{"compound": "Ga2AlPAs2", "space_group": "#5", "method": "PBEsol", "a [Å]": 5.595, "unit cell dimension b [Å]": 16.77, "cell length c [Å]": 5.593, "crystallographic density D_x [g cm⁻³]": 4.395, "mean NN distance [Å]": 2.396, "lattice parameter β (conventional cell) [degrees]": 90.00}
{"compound": "PbTiO3", "space_group": "#38", "system": "(001) biaxial strain, ε = +0.75%", "method": "PBE", "a [Å]": 3.943, "unit cell dimension b [Å]": 5.737, "cell length c [Å]": 5.822, "crystallographic density D_x [g cm⁻³]": 7.643, "mean NN distance [Å]": 1.987, "shortest Pb–X distance (X in the first shell) [Å]": 2.424, "experiment": "unstrained PbTiO3 (P4mm): density 7.9 g/cm³ (single crystal)"}
{"compound": "ZrSe2", "space_group": "#164", "system": "at 3 gigapascals", "method": "PBE+D3(BJ)", "a [Å]": 3.666, "cell length c [Å]": 5.816, "crystallographic density D_x [g cm⁻³]": 6.113, "mean NN distance [Å]": 2.660, "experiment": "ZrSe2 (CdI2 type, P-3m1) at ambient pressure: a = 3.79, c = 6.18 Å; ZrSe2 (P-3m1) at ambient pressure: density 5.47 g/cm³"}
{"compound": "SiSn", "space_group": "Imm2", "system": "+2.4% biaxial strain in the (001) plane", "method": "PBE", "a [Å]": 4.350, "unit cell dimension b [Å]": 4.400, "cell length c [Å]": 17.91, "crystallographic density D_x [g cm⁻³]": 4.267, "mean NN distance [Å]": 2.596, "shortest Si–X distance (X in the first shell) [Å]": 2.498}
{"compound": "Ag3Cu3Sn2", "space_group": "#25", "system": "at 5 gigapascals", "method": "PBEsol", "a [Å]": 4.430, "unit cell dimension b [Å]": 5.707, "cell length c [Å]": 4.905, "crystallographic density D_x [g cm⁻³]": 10.07, "mean NN distance [Å]": 2.724, "shortest Ag–X distance (X in the first shell) [Å]": 2.727}
{"compound": "Si2GeN4", "space_group": "#11", "system": "uniaxially strained by -2% along [100]", "method": "LDA", "a [Å]": 7.547, "unit cell dimension b [Å]": 2.958, "cell length c [Å]": 7.745, "crystallographic density D_x [g cm⁻³]": 4.056, "mean NN distance [Å]": 1.737, "shortest Ge–X distance (X in the first shell) [Å]": 1.809}
{"compound": "MnFePt2", "space_group": "#119", "system": "uniaxially strained by -1.5% along [001]", "method": "PBE", "a [Å]": 3.795, "cell length c [Å]": 7.896, "crystallographic density D_x [g cm⁻³]": 14.63, "mean NN distance [Å]": 2.683, "shortest Mn–X distance (X in the first shell) [Å]": 2.683, "longest Mn–neighbour distance in the first coordination sphere [Å]": 2.738}
{"compound": "W4S5Te3", "space_group": "Cm", "system": "-1.2% biaxial strain in the (100) plane", "method": "PBE+D3(BJ)", "a [Å]": 26.62, "unit cell dimension b [Å]": 3.241, "cell length c [Å]": 5.550, "crystallographic density D_x [g cm⁻³]": 8.988, "mean NN distance [Å]": 2.475, "shortest W–X distance (X in the first shell) [Å]": 2.384}
{"compound": "Li2FeSiO4", "space_group": "#31", "method": "PBE+U", "a [Å]": 6.335, "unit cell dimension b [Å]": 5.387, "cell length c [Å]": 5.003, "experiment": "a = 6.278, b = 5.351, c = 4.972 Å (diffraction, on the paper's own axes)"}
{"compound": "Ca2WN2", "space_group": "C2/m", "system": "+1.5% biaxial strain in the (100) plane", "method": "PBE", "a [Å]": 11.05, "unit cell dimension b [Å]": 5.246, "cell length c [Å]": 6.710, "crystallographic density D_x [g cm⁻³]": 5.630, "mean NN distance [Å]": 2.129, "shortest Ca–X distance (X in the first shell) [Å]": 2.396}
{"compound": "ZnSnS2", "space_group": "#99", "system": "at 1 gigapascals", "method": "rev-vdW-DF2", "a [Å]": 4.803, "cell length c [Å]": 3.766, "crystallographic density D_x [g cm⁻³]": 4.744, "mean NN distance [Å]": 2.504, "Zn-site bond length averaged over the 4 nearest neighbours [Å]": 2.407}
{"compound": "In2PAs", "space_group": "#8", "method": "PBE", "a [Å]": 14.24, "unit cell dimension b [Å]": 4.292, "cell length c [Å]": 7.440, "crystallographic density D_x [g cm⁻³]": 4.978, "mean NN distance [Å]": 2.607, "lattice parameter β (conventional cell) [degrees]": 100.0}
{"compound": "MgAgAs-type LuNiSb", "system": "(111) biaxial strain, ε = +3.6%", "method": "PBEsol", "a [Å]": 6.287, "crystallographic density D_x [g cm⁻³]": 9.523, "mean NN distance [Å]": 2.631, "shortest Ni–X distance (X in the first shell) [Å]": 2.619, "longest Ni–neighbour distance in the first coordination sphere [Å]": 2.756, "perpendicular strain ε_⊥ along the (111) normal [%]": -2.321, "experiment": "unstrained LuNiSb (F-43m): a = 6.226 Å (295 K, powder X-ray diffraction)"}
{"compound": "WSeTe", "space_group": "#8", "system": "(001) biaxial strain, ε = +0.8%", "method": "rVV10", "a [Å]": 28.53, "unit cell dimension b [Å]": 3.500, "cell length c [Å]": 5.992, "crystallographic density D_x [g cm⁻³]": 8.873, "mean NN distance [Å]": 2.641, "shortest Te–X distance (X in the first shell) [Å]": 2.750}
{"compound": "MnFe3", "space_group": "#25", "system": "(010) biaxial strain, ε = -0.8%", "method": "PBEsol", "a [Å]": 2.418, "unit cell dimension b [Å]": 3.872, "cell length c [Å]": 4.184, "crystallographic density D_x [g cm⁻³]": 9.431, "mean NN distance [Å]": 2.384, "shortest Mn–X distance (X in the first shell) [Å]": 2.386}
{"compound": "monoclinic In2Ge2O7", "method": "PBE", "a [Å]": 6.765, "unit cell dimension b [Å]": 8.972, "cell length c [Å]": 5.009, "crystallographic density D_x [g cm⁻³]": 5.448, "mean NN distance [Å]": 1.838, "lattice parameter β (conventional cell) [degrees]": 102.5, "experiment": "a = 6.647, b = 8.773, c = 4.918 Å (300 K, X-ray diffraction, on the paper's own axes)"}
{"compound": "Ca2CuB2O6", "space_group": "#166", "system": "at 12 gigapascals", "method": "PBE", "a [Å]": 4.973, "cell length c [Å]": 15.36, "crystallographic density D_x [g cm⁻³]": 3.958, "mean NN distance [Å]": 1.627, "Ca-site bond length averaged over the 16 nearest neighbours [Å]": 2.761}
{"compound": "CrSBr", "space_group": "#59", "method": "rev-vdW-DF2", "a [Å]": 3.522, "unit cell dimension b [Å]": 4.708, "cell length c [Å]": 7.978, "crystallographic density D_x [g cm⁻³]": 4.116, "mean NN distance [Å]": 2.422, "shortest S–X distance (X in the first shell) [Å]": 2.380, "experiment": "a = 3.511, b = 4.746, c = 7.916 Å (orthorhombic layered, 10 K, quoted from earlier measurement, on the paper's own axes), density 4.099 g/cm³ (single crystal, 294 K, X-ray density, single-crystal X-ray diffraction)"}
{"compound": "BO2N", "system": "freestanding sheet, uniaxial ΔL/L_0 = +0.5% along the in-plane direction orthogonal to a shortest lattice vector", "method": "PBEsol", "a [Å]": 2.334, "unit cell dimension b [Å]": 2.764, "mean NN distance [Å]": 1.433, "out-of-plane distance between the outermost atoms [Å]": 2.619, "shortest O–X distance (X in the first shell) [Å]": 1.369, "longest O–neighbour distance in the first coordination sphere [Å]": 1.498}
{"compound": "Cs3LuBr6", "space_group": "#225", "method": "r2SCAN", "a [Å]": 12.22, "crystallographic density D_x [g cm⁻³]": 3.836, "mean NN distance [Å]": 3.117, "shortest Lu–X distance (X in the first shell) [Å]": 2.733, "longest Lu–neighbour distance in the first coordination sphere [Å]": 2.733}
{"compound": "Ga2AlBN4", "space_group": "#6", "method": "PBEsol", "a [Å]": 4.881, "unit cell dimension b [Å]": 3.014, "cell length c [Å]": 5.258, "crystallographic density D_x [g cm⁻³]": 5.007, "mean NN distance [Å]": 1.742, "lattice parameter β (conventional cell) [degrees]": 90.53}
{"compound": "Cd4PTe2Br", "space_group": "#25", "system": "uniaxially strained by +0.8% along [100]", "method": "PBE", "a [Å]": 4.594, "unit cell dimension b [Å]": 9.355, "cell length c [Å]": 6.354, "crystallographic density D_x [g cm⁻³]": 4.960, "mean NN distance [Å]": 2.659, "shortest Te–X distance (X in the first shell) [Å]": 2.778}
{"compound": "KCr3O8", "space_group": "#12", "system": "uniaxially strained by +1% along [001]", "method": "PBEsol", "a [Å]": 8.605, "unit cell dimension b [Å]": 5.410, "cell length c [Å]": 7.695, "crystallographic density D_x [g cm⁻³]": 3.003, "mean NN distance [Å]": 1.763, "shortest Cr–X distance (X in the first shell) [Å]": 1.608, "experiment": "KCr3O8 (C2/m): a = 8.572, b = 5.463, c = 7.623 Å (X-ray powder diffraction, on the paper's own axes)"}
{"compound": "Os2CdZn4Ga", "space_group": "#166", "method": "PBE", "a [Å]": 4.392, "cell length c [Å]": 21.62, "crystallographic density D_x [g cm⁻³]": 11.37, "mean NN distance [Å]": 2.653, "shortest Os–X distance (X in the first shell) [Å]": 2.625, "longest Os–neighbour distance in the first coordination sphere [Å]": 3.150}